Crystal; Symmetry; Case; Theory; Result; experiment
ZrCuGe2; P4/nmm; -; r2SCAN+rVV10; formation energy -0.54 eV/atom; -
Ir5Ni; P4/mmm; -; DFT-HSE06; volume 13.4 Å³/atom; -
PbH2CdO2Cl2; P3m1; -; GW (G₀W₀@HSE06); calculated band gap 4.23 eV; -
Ni2Al; Fd-3m; -; DFT-HSE06; lowest optical phonon at the zone centre (negative if imaginary) -40.42 cm⁻¹; -
Mg2HfZrPt4; P4/mmm; -; DFT-PBEsol; density of states within about 0.2 eV of the Fermi level 0.497 states/eV per atom; -
Sn2O3; C2/m; +2% biaxial strain in the (001) plane, other dimensions held; MACE-MPA-0+D3(BJ) (machine-learned potential); "energy relative to the unstrained cell 5.201 meV/atom; mean in-plane stress, positive in tension 2.597 GPa"; -
Cs3H2F; Immm; +0.75% biaxial strain in the (001) plane; DFT-PBEsol; "lowest optical phonon at the zone centre (negative if imaginary) 38.22 cm⁻¹; mean electronic relative permittivity 2.971; long-wavelength refractive index (mean over directions) 1.724"; -
Mg2CdZnSe4; P-4m2; -; DFT-PBEsol; "elastic constant C13 45.37 GPa; elastic constant C33 66.80 GPa; elastic constant C44 23.48 GPa; Poisson's ratio (Hill average) 0.352; longitudinal speed of sound in a polycrystal 4.138 km/s; transverse speed of sound in a polycrystal 1.978 km/s"; -
Li2TlGaSe4; I-4; -; evGW0@r2SCAN; calculated smallest direct gap 2.652 eV; -
CaPb2SnTe4; P2/m; -; DFT-PBEsol; lowest optical phonon at the zone centre (negative if imaginary) 26.44 cm⁻¹; -
1T-PdTe2; -; -2.25% uniaxial strain along [0001]; DFT-PBEsol; volume 23.7 Å³/atom; unstrained PdTe2 (P-3m1): volume 23.90 Å³/atom (113 K, diffraction)
RbMgRhH6; F-43m; -; DFT-PBEsol; volume 11.2 Å³/atom; -